Computed values

At the vdW-DF3-opt2 level, monoclinic TiS3 (P2_1/m, monoclinic) (remark: without LO-TO splitting) shows a highest Γ-point phonon frequency of 531 cm-1. Experiment gives TiS3 (P21/m) a highest zone-centre phonon of 559 cm⁻¹ (type B, Ag diatomic stretching mode, Raman scattering).
At the PET-OMat, harmonic, on a structure that the potential relaxed and DFT didn't level, cubic perovskite KCoF3 (remark: without LO-TO splitting) shows a highest Γ-point phonon frequency of 391 cm-1. Experiment gives KCoF3 (Pm-3m) a highest zone-centre phonon of 422.9 cm⁻¹ (infrared reflectivity fit).
At the vdW-DF2 level, orthorhombic K2CrO4 (Pnma, orthorhombic) (remark: without LO-TO splitting) shows a highest Γ-point phonon frequency of 904 cm-1.
According to revPBE+D3, zinc-blende BP (F-43m) (remark: without LO-TO splitting) has a highest Γ-point phonon frequency of 838 cm-1. Experiment gives it a highest zone-centre phonon of 794 cm⁻¹ (zinc blende, 300 K, Raman scattering).
At the OFR2 level, GaP (remark: without LO-TO splitting) shows a highest Γ-point phonon frequency of 358 cm-1. In the lab, it shows a highest zone-centre phonon of 367 cm⁻¹ (zinc blende, Raman spectroscopy).
According to LAK, covellite CuS (P63/mmc) (remark: without LO-TO splitting) has a highest Γ-point phonon frequency of 459 cm-1. Experimentally, CuS (P63/mmc) has a highest zone-centre phonon of 475 cm⁻¹ (film, Raman spectroscopy).
At the r2SCAN level, Cu3N (Pm-3m) (remark: without LO-TO splitting) shows a highest Γ-point phonon frequency of 668 cm-1. Experimentally, Cu3N (cubic anti-ReO3, Pm-3m) has a highest zone-centre phonon of 629.1 cm⁻¹ (film, FTIR reflectivity and transmissivity).
At the r2SCAN level, cubic BaZrO3 (remark: without LO-TO splitting) shows a highest Γ-point phonon frequency of 495 cm-1. In experiments on BaZrO3 (Pm-3m), the highest zone-centre phonon is 516 cm⁻¹ (cubic perovskite, single crystal, infrared reflectivity with Kramers-Kronig analysis).
According to B3LYP, rocksalt RbCl (Fm-3m, cubic) (remark: without LO-TO splitting) has a highest Γ-point phonon frequency of 102 cm-1. Measurements on RbCl (Fm-3m) find a highest zone-centre phonon of 118 cm⁻¹ (film, far-infrared transmission).
According to RPBE, AlN (remark: without LO-TO splitting) has a highest Γ-point phonon frequency of 695 cm-1. As measured, AlN (F-43m) has a highest zone-centre phonon of 646 cm⁻¹ (film, infrared spectroscopic ellipsometry).
At the PBE+U level, rhombohedral Bi2MnTe4 (R-3m, rhombohedral) (remark: without LO-TO splitting) shows a highest Γ-point phonon frequency of 148 cm-1.
According to r2SCANh, T′-Nd2CuO4 (I4/mmm) (remark: without LO-TO splitting) has a highest Γ-point phonon frequency of 522 cm-1. When it is measured, the highest zone-centre phonon is 510 cm⁻¹ (single crystal, 300 K, infrared reflectance).
According to vdW-DF2, AlB2-type MgB2 (P6/mmm) (remark: without LO-TO splitting) has a highest Γ-point phonon frequency of 674 cm-1.
According to RPBE, delafossite CuGaO2 (R-3m, rhombohedral) (remark: without LO-TO splitting) has a highest Γ-point phonon frequency of 654 cm-1. Measurements on it find a highest zone-centre phonon of 729 cm⁻¹ (rhombohedral delafossite, Raman spectroscopy).
At the vdW-DF2 level, rutile SnO2 (P42/mnm) (remark: without LO-TO splitting) shows a highest Γ-point phonon frequency of 673 cm-1. When it is measured, the highest zone-centre phonon is 776 cm⁻¹ (rutile, single crystal, B2g, Raman).
According to PBE0, KPb2Cl5 (P21/c) (remark: it relaxed far from the starting structure; without LO-TO splitting) has a highest Γ-point phonon frequency of 214 cm-1.
At the vdW-DF3-opt2 level, KEuGeS4 (P21) (remark: without LO-TO splitting) shows a highest Γ-point phonon frequency of 396 cm-1.
According to BEEF-vdW, hexagonal CdS (remark: without LO-TO splitting) has a highest Γ-point phonon frequency of 277 cm-1. When CdS (F-43m) is measured, the highest zone-centre phonon is 246 cm⁻¹ (film, 4.1 nm, 100 K, in situ resonant Raman).
According to r2SCAN+D3, brucite (Mg(OH)2) (remark: without LO-TO splitting) has a highest Γ-point phonon frequency of 3839 cm-1. Experiment gives Mg(OH)2 (P-3m1) a highest zone-centre phonon of 3697 cm⁻¹ (brucite, powder, FTIR).
At the B3LYP level, galena (PbS) (remark: negative for an imaginary frequency, so the structure is unstable in this method; without LO-TO splitting) shows a highest Γ-point phonon frequency of -55 cm-1. Experiment gives it a highest zone-centre phonon of 65 cm⁻¹ (at 300 K).
According to RPBE, orthorhombic Sb2Se3 (Pnma, orthorhombic) (remark: it relaxed far from the starting structure; without LO-TO splitting) has a highest Γ-point phonon frequency of 228 cm-1. In the lab, Sb2Se3 (Pnma) shows a highest zone-centre phonon of 213 cm⁻¹ (at 300 K, by Raman spectroscopy, on a single crystal).
At the B3LYP level, rocksalt LiBr (remark: without LO-TO splitting) shows a highest Γ-point phonon frequency of 92 cm-1. When LiBr (Fm-3m) is measured, the highest zone-centre phonon is 170 cm⁻¹ (film, far-infrared transmission).
At the optB86b-vdW level, spinel ZnGa2O4 (Fd-3m, cubic) (remark: without LO-TO splitting) shows a highest Γ-point phonon frequency of 676 cm-1. Measurements on it find a highest zone-centre phonon of 714 cm⁻¹ (Raman).
At the LAK level, orthorhombic Li2GeO3 (Cmc2_1, orthorhombic) (remark: without LO-TO splitting) shows a highest Γ-point phonon frequency of 818 cm-1.
According to AM05, Ca12Al14O33 (I-4) (remark: without LO-TO splitting) has a highest Γ-point phonon frequency of 911 cm-1.
At the SCAN level, monoclinic ZnWO4 (remark: without LO-TO splitting) shows a highest Γ-point phonon frequency of 911 cm-1. Experimentally, it has a highest zone-centre phonon of 906 cm⁻¹ (Raman spectroscopy).
At the revPBE+D3 level, monoclinic Na2Ti3O7 (P2_1/m, monoclinic) (remark: without LO-TO splitting) shows a highest Γ-point phonon frequency of 896 cm-1.
At the PET-OMAD, harmonic, on a structure that the potential relaxed and DFT didn't level, wulfenite (PbMoO4) (remark: without LO-TO splitting) shows a highest Γ-point phonon frequency of 849 cm-1. As measured, it has a highest zone-centre phonon of 876 cm⁻¹ (tetragonal wulfenite, powder, Raman spectroscopy).
At the revPBE level, rock-salt EuSe (Fm-3m) (remark: without LO-TO splitting) shows a highest Γ-point phonon frequency of 123 cm-1. When it is measured, the zone-centre TO phonon is 127.8 cm⁻¹ (cubic, 300 K, IR measurement).
According to HSE06, rock-salt TiN (Fm-3m) (remark: without LO-TO splitting) has a highest Γ-point phonon frequency of 550 cm-1.
At the HSE06 level, hausmannite (Mn3O4) (remark: without LO-TO splitting) shows a highest Γ-point phonon frequency of 675 cm-1. Experiment gives Mn3O4 (I41/amd) a highest zone-centre phonon of 660 cm⁻¹ (tetragonal spinel, single crystal, 300 K, Raman scattering).
At the r2SCANh level, cubic ZnS (remark: without LO-TO splitting) shows a highest Γ-point phonon frequency of 275 cm-1. Experiment gives it a highest zone-centre phonon of 277.5 cm⁻¹ (16 K, Raman scattering).